1. IrNi3Si4 (iridium nickel silicide) in Pm: SevenNet-0 (machine-learned potential) (remark: without LO-TO splitting) ω_max(Γ) 396 cm⁻¹
2. ordered Cd0.5Zn0.5Te in P3m1, +3% biaxial strain in the (0001) plane: DFT (r2SCAN) (remark: without LO-TO splitting) ω_max(Γ) 168 cm⁻¹
3. GaIn3NSb3 in Amm2: PET-MAD-S 1.6 (machine-learned potential) (remark: without LO-TO splitting) ω_max(Γ) 456 cm⁻¹
4. Cd4S4SeSn in I-4m2: PET-OMAD-S (machine-learned potential) (remark: without LO-TO splitting) ω_max(Γ) 275 cm⁻¹
5. AlB2 (aluminum boride) in P6/mmm: DFT (PBE) (remark: without LO-TO splitting) ω_max(Γ) 977 cm⁻¹; vs lab value: highest zone-centre phonon 980 cm⁻¹ (hexagonal AlB2-type, Raman scattering)
6. 4H-CdI2: PBE+D3(BJ) (remark: without LO-TO splitting) ω_max(Γ) 148 cm⁻¹
7. InN in F-43m, -2.4% biaxial strain in the (001) plane, other dimensions held: DFT (PBEsol) (remark: without LO-TO splitting) ω_max(Γ) 502 cm⁻¹; vs lab value: InN (F-43m): highest zone-centre phonon 457 cm⁻¹ (film, Raman scattering)
8. ordered HgTe0.25Se0.75 in P-43m: PET-OMat-S (machine-learned potential) (remark: without LO-TO splitting) ω_max(Γ) 146 cm⁻¹
9. TiNbSe4 in P-4m2: MACE-MPA-0 (machine-learned potential) (remark: without LO-TO splitting) ω_max(Γ) 181 cm⁻¹
10. Pd5AlI2 (palladium aluminum iodide), 2D sheet, -1.5% uniaxial strain in its plane, at right angles to a shortest lattice vector: MACE-MPA-0 (machine-learned potential) (remark: without LO-TO splitting) ω_max(Γ) 244 cm⁻¹
11. anatase O2Ti: revPBE (remark: without LO-TO splitting) ω_max(Γ) 595 cm⁻¹; vs lab value: highest zone-centre phonon 639 cm⁻¹ (anatase, powder, Raman)
12. Pb2SSe2Zn in I-4m2: DFT (r2SCAN) (remark: without LO-TO splitting) ω_max(Γ) 236 cm⁻¹
13. AlB3N2P2 in P-6m2: GFN1-xTB (tight binding) (remark: doubtful: it relaxed to a cell whose proportions differ from the given one's by over 8%; without LO-TO splitting) ω_max(Γ) 879 cm⁻¹
14. C5Si3V2 in P3m1: MACE-MPA-0 (machine-learned potential) (remark: without LO-TO splitting) ω_max(Γ) 728 cm⁻¹
15. ordered Si0.5Ge0.5 in Pmma, +2.4% uniaxial strain along [001]: GFN1-xTB (tight binding) (remark: without LO-TO splitting) ω_max(Γ) 423 cm⁻¹; vs lab value: Si0.5Ge0.5 (diamond-type random alloy, Fd-3m): highest zone-centre phonon 490 cm⁻¹ (film, 300 K, Raman scattering)
16. TiC (titanium carbide) in Fm-3m, on the lattice of HfC: SevenNet-l3i5 (machine-learned potential) (remark: without LO-TO splitting) ω_max(Γ) 249 cm⁻¹